Computed values

GaScO$_{3}$ [Pnma, orthorhombic] (uniaxial [001] strain of -0.75%) was studied in GGA-PBE, where its V/N equals 10.3 A^3/atom.
PbSnSi$_{2}$Ge$_{4}$ [Fmm2, orthorhombic] was studied in PET-MAD-S 1.6 (machine-learned potential), where its V/N equals 25.8 A^3/atom.
Within PET-OMat-S (machine-learned potential), Co$_{2}$OS [P$\bar{6}$m2, hexagonal] is found to have a V/N of 12.6 A^3/atom.
Within GGA-PBE, cubic potassium antimonide [Fm$\bar{3}$m, cubic] (under 2 GPa) is found to have a V/N of 34.8 A^3/atom. In experiments on K3Sb (Fm-3m) at ambient pressure, the volume is 38.29 Å³/atom (diffraction).
AlScGa$_{4}$N$_{6}$ [Cm, monoclinic] (uniaxial [001] strain of -3.6%) was studied in r2SCAN+D3(BJ)-ATM, where its V/N equals 11.4 A^3/atom.
Al$_{2}$GaP$_{3}$ [Cc, monoclinic] (under biaxial strain of +1.2% in the (010) plane) was studied in GFN1-xTB (tight binding), where its V/N equals 22.1 A^3/atom.
GaScZnC$_{2}$ [P$\bar{4}$m2, tetragonal] was studied in LDA, where its V/N equals 13.2 A^3/atom.
Within GGA-PBE, Ti$_{2}$ZrN$_{3}$ [P$\bar{3}$m1, trigonal] is found to have a V/N of 10.5 A^3/atom.